First-principles data

- SrCaSi (space group Pnma), (001) surface, 18.0 Å film: GLLB-SC theoretical minimum vertical band gap 1.380 eV
- Th$_{2}$AsPTe$_{2}$ (space group P-4m2, no. 115): PBEsol transverse wave speed c$_{T}$ in a polycrystalline solid 2.133 km/s, Θ$_{D}$ (elastic) 239.7 K
- α-NiS (space group P63/mmc): PBEsol density of states within about 0.2 eV of the Fermi energy 0.621 states/eV per atom, mean magnitude of the group velocity on the Fermi surface 3.549 10⁵ m/s
- fluorite-type cobalt disilicide (space group Fm-3m, no. 225), (111) surface plane, 18.6 Å thick layer: vdW-DF workfunction 5.1 eV; vs experiment: CoSi2 (Fm-3m): work function 4.77 eV (photoemission in ultrahigh vacuum)